{"formula": "Ni2AuIn", "sg": "P4/mmm", "case": "neutral Ni vacancy, 32-atom cell", "xc": "DFT (r2SCAN)", "average nearest-neighbor outward relaxation at the defect site [Å]": -0.010, "largest host-atom relaxation distance [Å]": 0.086}
{"formula": "Zr4NiSi4", "sg": "C2/m", "case": "neutral Si vacancy (9-fold site), 27-atom cell", "xc": "DFT (r2SCAN)", "remark": "doubtful: the average over energy may be far from the value at the Fermi level itself, and can even change the other way", "DOS within ~0.4 eV of EF [states/eV per atom]": 0.545}
{"formula": "wolframite-type NiMoO4", "sg": "P2/c", "xc": "hybrid DFT (HSE06)", "remark": "not the ground state", "theoretical largest gap near EF [eV]": 2.811, "theoretical occupied-unoccupied gap [eV]": 2.811, "maximum local spin moment [Bohr magnetons]": 1.732, "measured": "band gap 1.7 eV (polycrystal, 295 K, optical reflectance edge); NiMoO4 (C2/m): ordered moment 1.45 μB (for Ni, 1.5 K, neutron powder diffraction)"}
{"formula": "tetragonal intermetallic Pd2CoCuIn8", "sg": "I4/mmm", "xc": "DFT (LDA)", "E_f [eV atom⁻¹]": -0.2}
{"formula": "tetragonal intermetallic Hf2TaRu", "sg": "P4/mmm", "xc": "hybrid DFT (HSE06)", "theoretical energy band gap [eV]": 0.0}
{"formula": "rhombohedral indium gold antimonide InAu2Sb", "sg": "R-3m", "case": "(11-20) facet, 10.4 Å film", "xc": "DFT (r2SCAN)", "mean distance to the closest neighbouring atom [Å]": 2.802, "geometric slab thickness excluding atomic radii [Å]": 8.291, "min. internuclear distance [Å]": 2.756}
{"formula": "monoclinic magnesium ditantalate", "sg": "C2/m", "xc": "DFT (r2SCAN)", "density [g/cc]": 7.190, "mean distance to the closest neighbouring atom [Å]": 1.885, "lattice parameter a [Å]": 9.848, "lattice parameter b [Å]": 3.760, "lattice constant c [Å]": 6.662, "∠(a, c) of the conventional cell [°]": 115.5}
{"formula": "tetragonal calcium silver phosphide CaAg4P2", "sg": "P4_2/mnm", "xc": "DFT (r2SCAN)", "volume [Å3/atom]": 19}
{"formula": "rhombohedral tellurium(VI) oxide", "sg": "R-3c", "case": "Ge(Te) defect, 1 in 8", "xc": "vdW-DF2", "total spin moment ms of the cell [Bohr magnetons]": 2, "maximum local spin moment [Bohr magnetons]": 0.227}
{"formula": "triclinic yttrium copper phosphide YCu3P2", "sg": "P-1", "case": "neutral Cu(i) defect, 24-atom cell, from the pure elements", "xc": "DFT (PBEsol)", "formation enthalpy [eV]": 2.2}
{"formula": "Ba2TeH2", "sg": "I4/mmm", "case": "(101) surface, 12.4 Å film", "xc": "vdW-DF3-opt2", "E_vac − E_CBM [eV]": 1.4}
{"formula": "cubic trihafnium tetranitride", "sg": "I-43d", "case": "Ag(Hf) defect, 1 in 24", "xc": "DFT (r2SCAN)", "remark": "doubtful", "energy of substitution [eV]": 9.3}